Simulation summary

lithium bismuthate (LiBiO3) in R-3c, no. 167
functional: SevenNet-0+D3(BJ) (machine-learned potential)
isotropic shear modulus μ (Hill approximation): 51.63 GPa
Young's modulus (Voigt–Reuss–Hill average): 132.6 GPa
elastic stiffness constant C11: 183.7 GPa
elastic stiffness constant C12: 77.94 GPa
elastic stiffness constant C13: 70.05 GPa
elastic stiffness constant C33: 130.7 GPa

D022 vanadium trialuminide
functional: PBEsol
formation energy per atom: -0.3 eV per atom
expt.: formation enthalpy -0.288 eV per atom (at 298 K, by calorimetry)

HfMoCN in P3m1, no. 156
functional: PET-OMAD-S (machine-learned potential)
volume: 11 Å³ per atom

Co2MoVP4 in P-6m2, no. 187
functional: MACE-MPA-0 (machine-learned potential)
formation energy per atom: -0.6 eV per atom

LaIn2BO6 in R32, no. 155
functional: MACE-MPA-0 (machine-learned potential)
volume: 13 Å³ per atom

4H hexagonal silver, (0001) in-plane biaxial strain of -1.2%
functional: PBEsol
electronic density of states near the Fermi level (within about 0.2 eV): 0.272 states/eV per atom
average Fermi velocity: 13.59 10⁵ m/s
mean in-plane stress σ∥ (positive = tensile): -2.615 GPa

CrHfF6 in Fm-3m, no. 225
functional: PBE
density: 4.105 g/cm^3
mean nearest-neighbour (NN) spacing: 2.024 Å
unit-cell edge length a: 8.230 Å
average of the 6 shortest interatomic distances from the Cr site: 2.102 Å

BaSrV2S6 in P-6m2, no. 187
functional: PBE
unit-cell edge length a: 6.651 Å
c-axis lattice parameter: 5.690 Å
density: 3.955 g/cm^3
mean nearest-neighbour (NN) spacing: 2.565 Å

ordered PdSi0.25Ge0.75 in Pm, no. 6
functional: PBE
electronic density of states near the Fermi level (within about 0.2 eV): 0.310 states/eV per atom

CuPt-ordered InP0.5As0.5, (0001) in-plane biaxial strain of -1%
functional: GFN1-xTB (tight binding)
volume: 27 Å³ per atom

Zr2W3Ti3Si8 in Pmm2, no. 25, uniaxial strain ∥ [001]: +0.5%
functional: PBE
electronic density of states near the Fermi level (within about 0.4 eV): 0.570 states/eV per atom

SnAl2HfO6 in P4/mmm, no. 123
functional: r²SCAN+rVV10
lowest Γ-point phonon frequency excluding acoustic modes (imaginary reported as negative): -221.1 cm^-1

ordered Sn0.25Ge0.75O2 in C2/m, no. 12
functional: LDA
volume: 10 Å³ per atom

PtNi7Si8 in Cm, no. 8, uniaxial strain ∥ [010]: -3%
functional: PBE
unit-cell edge length a: 11.55 Å
unit cell dimension b: 6.541 Å
c-axis lattice parameter: 5.336 Å
density: 6.845 g/cm^3
mean nearest-neighbour (NN) spacing: 2.304 Å
minimum first-shell coordination distance d_min of Pt: 2.385 Å

cubic perovskite silver tantalate, (001) in-plane biaxial strain of -2%
functional: LDA
effective mass of electrons: 0.34 m_0

W2PtGa5 in P4/mmm, no. 123
functional: PET-OMat-S (machine-learned potential)
elastic stiffness constant C44: 35.67 GPa